DFT results

compound, space group, system, method, remark, computed energy gap [eV], expt.
Cu3AuZn4, P4/mmm, -, WC, -, 0.00, -
SrMg2Sn2, I4/mmm, -, r2SCAN+SOC, -, 0.00, -
RbIn4I5, I4/m, +0.75% biaxial strain in the (001) plane, DFT-LDA, -, 1.28, -
magnesium cyanamide, P63/mmc, at 4.5 GPa, DD-RSH-CAM, -, 6.40, -
MgLa4Cu, P4/mmm, -, HSE, -, 0.00, -
Zn6TiO8, Fm-3m, "+1.5% uniaxial strain along [111], other dimensions held", DFT-LDA, -, 1.37, -
CaMg2As2O8, P-3, -, HSE, -, 5.64, -
RuIr3, Cmmm, -, HSEsol+SOC, -, 0.00, -
Nb3Mo3CuAl, Pmm2, -, HISS, -, 0.00, -
Ba3Sc2Cu2O5S2, I4/mmm, "-2.25% uniaxial strain along [001], other dimensions held", GW (G₀W₀@HSE06), -, 3.26, "unstrained Ba3Sc2Cu2O5S2 (I4/mmm): band gap = 3.27 eV (powder, diffuse reflectance)"
Ta2NbRu3Ni3Cu3, P-1, -, HSE12s, -, 0.00, -
RuNiAgAl2, I4mm, -, r2SCAN+rVV10, -, 0.00, -
PdTe2, Pa-3, -, PBEsol+DMFT, -, 0.00, "PdTe2 (P-3m1): band gap = 0 eV (a metal, no gap)"
Pt3S2Se4, P-3m1, -, rev-vdW-DF2, -, 0.00, -
sodium gallate, R-3m, -, r2SCAN-L, -, 1.36, -
HfTeH2, R-3m, -, rVV10, doubtful: the gap is so narrow that the bands may be crossed or inverted, 0.11, -